Computed values

Cu4NiSi2S7 (space group P1) by r²SCAN => elastic constant (C44) 34.4 GPa, elastic constant (C55) 55.4 GPa, elastic constant (C66) 53.7 GPa, elastic constant (C14) -2.6 GPa, elastic constant (C15) -3.9 GPa, elastic constant (C16) 1.5 GPa
Ca1 Cu1 P1 (space group P6₃/mmc) by r²SCAN => elastic constant (C11) 201 GPa, elastic constant (C12) 48.8 GPa, elastic constant (C13) 36.8 GPa, elastic constant (C33) 111 GPa, elastic constant (C44) 45.6 GPa
Au2 Cs2 S4 Sn1 (space group Fddd) by r2SCAN+rVV10 => elastic constant (C44) 5.4 GPa, elastic constant (C55) 6.0 GPa, elastic constant (C66) 16.0 GPa
Ga4 Mg3 Pd2 (space group C2/m) by r²SCAN => elastic constant (C44) 53.4 GPa, elastic constant (C55) 51.5 GPa, elastic constant (C66) 29.3 GPa, elastic constant (C15) 12.6 GPa, elastic constant (C25) 9.7 GPa, elastic constant (C35) -15.6 GPa
Ga2 O6 Ti7 (space group C2/m) by r²SCAN => elastic constant (C46) 4.0 GPa
Mn1 W8 (space group I4/mmm) by r²SCAN => elastic constant (C11) 455 GPa, elastic constant (C12) 190 GPa, elastic constant (C13) 194 GPa, elastic constant (C33) 480 GPa, elastic constant (C44) 130 GPa, elastic constant (C66) 128 GPa
Nb1 Ta1 Ti3 (space group C2/m) by r²SCAN => elastic constant (C44) 39.0 GPa, elastic constant (C55) 37.5 GPa, elastic constant (C66) 55.1 GPa, elastic constant (C15) 1.1 GPa, elastic constant (C25) 16.3 GPa, elastic constant (C35) 3.9 GPa
F5 Hg2 Si1 (space group Cm) by r2SCAN+rVV10 => elastic constant (C46) 2.6 GPa
6-manganese tetraphosphide (space group P1̄) by r²SCAN => elastic constant (C24) -1.3 GPa, elastic constant (C25) 16.5 GPa, elastic constant (C26) 1.7 GPa, elastic constant (C34) -3.8 GPa, elastic constant (C35) -17.0 GPa, elastic constant (C36) -2.3 GPa
Ca2 Fe3 O24 P6 Sb1 (space group R3) by r2SCAN+U => elastic constant (C15) 1.8 GPa
MgIn2SnO6 (space group R3) by r²SCAN => elastic constant (C15) -2.8 GPa
Fe1 Sc4 Zn1 (space group C2/c) by r²SCAN (remark: elastically unstable) => elastic constant (C44) 5.1 GPa, elastic constant (C55) 31.4 GPa, elastic constant (C66) 6.4 GPa, elastic constant (C15) 7.7 GPa, elastic constant (C25) -0.9 GPa, elastic constant (C35) -11.6 GPa
Cs1 I2 K2 O1 Rb1 (space group I4mm) by r2SCAN+rVV10 => elastic constant (C11) 32.0 GPa, elastic constant (C12) 12.7 GPa, elastic constant (C13) 5.9 GPa, elastic constant (C33) 30.2 GPa, elastic constant (C44) 1.0 GPa, elastic constant (C66) 15.5 GPa
C₁₀H₁₀Cd₂N₄O₁₀ (space group P2₁/c) by r2SCAN+rVV10 => elastic constant (C44) 6.8 GPa, elastic constant (C55) 25.0 GPa, elastic constant (C66) 9.7 GPa, elastic constant (C15) -16.2 GPa, elastic constant (C25) -3.6 GPa, elastic constant (C35) -17.8 GPa
Cl1 Na1 O2 (space group C2/c) by r²SCAN => elastic constant (C44) 8.7 GPa, elastic constant (C55) 17.0 GPa, elastic constant (C66) 11.1 GPa, elastic constant (C15) -14.8 GPa, elastic constant (C25) -0.9 GPa, elastic constant (C35) -7.4 GPa
C₄H₂KN₃O (space group P2₁/c) by r2SCAN+rVV10 => elastic constant (C46) 0.2 GPa
Ba1 La5 P6 (space group C2/m) by r2SCAN+rVV10 => elastic constant (C46) 13.9 GPa
orthorhombic Zr₇Ni₁₀ (space group Cmce) by r²SCAN => elastic constant (C44) 54.2 GPa, elastic constant (C55) 45.7 GPa, elastic constant (C66) 39.5 GPa
Bi2 K4 O5 (space group P1̄) by r²SCAN => elastic constant (C45) -1.2 GPa, elastic constant (C46) 0.0 GPa, elastic constant (C56) -0.2 GPa
Ba2 O6 Sb1 Yb1 (space group Fm3̄m) by r²SCAN => elastic constant (C11) 287 GPa, elastic constant (C12) 77.7 GPa, elastic constant (C44) 76.5 GPa
Au4 Nb1 (space group I4/mmm) by r²SCAN => elastic constant (C11) 197 GPa, elastic constant (C12) 128 GPa, elastic constant (C13) 156 GPa, elastic constant (C33) 185 GPa, elastic constant (C44) 45.1 GPa, elastic constant (C66) 29.4 GPa
hexagonal boron nitride by r2SCAN+rVV10 => elastic constant (C11) 924 GPa, elastic constant (C12) 204 GPa, elastic constant (C13) -3.5 GPa, elastic constant (C33) 37.2 GPa, elastic constant (C44) 3.9 GPa [experiment: C11 = 811 GPa (hexagonal layered, inelastic x-ray scattering), C12 = 150 GPa (hexagonal), C33 = 27.6 GPa (hexagonal layered, Brillouin scattering), C44 = 7.7 GPa (hexagonal layered, inelastic x-ray scattering)]
Pt1 Y2 Zn3 (space group Pmm2) by r²SCAN => elastic constant (C44) 34.3 GPa, elastic constant (C55) 34.7 GPa, elastic constant (C66) 39.0 GPa
La3Pd2Au4 (space group C2/m) by r²SCAN => elastic constant (C46) 10.5 GPa